Computed values

formula & symmetry & system & functional & remark & result & experimental value \\
\hline
Ti3Pt4 & I4/mmm & - & AM05 & - & electronic DOS in a window of about ±0.2 eV centered on the Fermi energy 0.762 states/eV per atom & - \\
Mo2RuNi & Pmmm & - & HSE & - & electronic DOS in a window of about ±0.2 eV centered on the Fermi energy 0.543 states/eV per atom; mean Fermi velocity ⟨vF⟩ 5.618 10⁵ m/s & - \\
Si4C3Ge & I-42m & +1% uniaxial strain along [110], other dimensions held & vdW-DF3-opt2 & doubtful: the gap is so narrow that the bands may be crossed or inverted & calculated minimum direct band gap 0.126 eV & - \\
Pb3 Rh5 & Cmmm & - & r²SCAN & without LO-TO splitting & highest-frequency Γ mode without LO–TO splitting 200 cm^-1 & - \\
HfPtSSe3 & P3m1 & at 1.5 GPa & r2SCAN+D3(BJ) & - & lattice parameter along the a axis 3.676 Å; lattice parameter c 11.25 Å; ρ_calc 8.101 g/cc; mean nearest-neighbour (NN) spacing 2.537 Å; d_min(Se–first shell) 2.497 Å; d_max from Se to its first coordination shell 2.660 Å & - \\
C1 Ge2 Si5 & P3m1 & - & PET-OMat-S (machine-learned potential) & - & lowest optical phonon frequency at Γ (imaginary shown as negative) 77.52 cm^-1 & - \\
α-NiS & P63/mmc & - & GGA-PBEsol & without LO-TO splitting & highest-frequency Γ mode without LO–TO splitting 290 cm^-1 & NiS (R3m): highest zone-centre phonon = 370 cm⁻¹ (Raman) \\
Cl1 Cs4 I4 K1 & Immm & - & revTPSS & doubtful: it includes the strain energy of another functional's geometry & ΔH_mix relative to Cs5ClI4 (Immm) and K5ClI4 (Immm) 5.655 meV atom⁻¹ & - \\
In2 Se1 Te1 & P-6m2 & - & r2SCAN+D4 & - & formation enthalpy -0.54 eV/atom & - \\
Al6 In1 N7 & R3m & - & HSE12s & - & calculated band gap Eg 2.64 eV & - \\
Mo3N & P6322 & on the lattice of Ti3N & r²SCAN & - & mean nearest-neighbour (NN) spacing 2.105 Å; mean distance d_avg of the 2 nearest atoms from the Mo site 2.105 Å & - \\
HfNiCuIn & F-43m & -3% biaxial strain in the (001) plane & MS0 & - & calculated band gap Eg 0.00 eV & - \\
wurtsalt ZnZrN2 & P3m1 & +1.5% biaxial strain in the (0001) plane & PBEsol on HSE06 bands with spin–orbit coupling & - & mean mobility of electrons over crystal directions at room temperature 20.61 cm2/V·s; average in-plane electron mobility at room temperature (strain plane) 27.05 cm2/V·s; μe at room temperature (⊥ strained plane) 7.732 cm2/V·s; μh (300 K, directional average) 99.10 cm2/V·s; average hole mobility in the strained plane at room temperature 125.3 cm2/V·s; out-of-plane hole mobility at room temperature (normal to the strain plane) 46.64 cm2/V·s & - \\
Cd1 Hf1 N2 & R-3m & - & HSE & - & calculated minimum direct band gap 3.300 eV & - \\
Bi1 Mg1 Tl1 & F-43m & - & HSE & - & atomic volume 30.1 Å^3/atom & - \\
S1 Sr3 Te2 & P-3m1 & - & GGA-PBEsol & without LO-TO splitting & highest-frequency Γ mode without LO–TO splitting 206 cm^-1 & - \\